DFT results

crystal & symmetry & case & method & theoretical band gap [eV] & measured \\
\hline
Na$_6$PBi & R$\bar{3}$m, No. 166 & - & hybrid DFT (HSE06) & 0.5 & - \\
IrNi2GeSi2 & Pm & - & DFT-PBEsol & 0.0 & - \\
CrCdSe$_2$ & R3m, No. 160 & - & DFT-PBEsol & 0.0 & - \\
Bi$_2$As$_2$SeTe$_2$S$_3$ & - & 2D sheet & RPBE & 0.5 & - \\
GeSi$_7$ & P3m1, No. 156 & - & hybrid DFT (HSE06) & 1.0 & - \\
YScTa2O8 & P2 & - & DFT-PBE & 4.3 & - \\
CdMg$_3$O$_4$ & Cm, No. 8 & - & revPBE & 1.5 & - \\
Ge4SSe3 & Pm & on the lattice of Sn4SSe3 & GW (G0W0 from PBE) & 1.5 & GeS0.25Se0.75 (alloy, Pnma): band gap 1.27 eV (nanostructure, diffuse reflectance) \\
C15 Zn$_2$Zr & Fd$\bar{3}$m, No. 227 & at 5 GPa & optB88-vdW & 0.0 & Zn2Zr (cubic Laves, MgCu2 type, Fd-3m) at ambient pressure: band gap 0 eV (a metal, no gap) \\
HfZnTl$_2$S$_4$ & C2/m, No. 12 & - & DFT (LDA) & 0.9 & - \\
VGaMg$_2$P$_4$ & I$\bar{4}$, No. 82 & +2% biaxial strain in the (100) plane, other dimensions held & hybrid DFT (HSE06) & 0.7 & - \\
Ge$_{11}$Si & Cm, No. 8 & - & hybrid DFT (HSE06) & 0.9 & - \\
NiLiO$_6$Cl & P312, No. 149 & - & hybrid DFT (HSE06) & 2.8 & - \\
Tl$_2$ClI & Amm2, No. 38 & - & HSE06@PBE & 2.0 & - \\
Sn$_2$Sc$_2$O$_7$ & Fd$\bar{3}$m, No. 227 & - & HSEsol & 4.4 & - \\
HgZnTe$_2$ & R3m, No. 160 & +2% biaxial strain in the (0001) plane, other dimensions held & DFT-PBE & 0.0 & - \\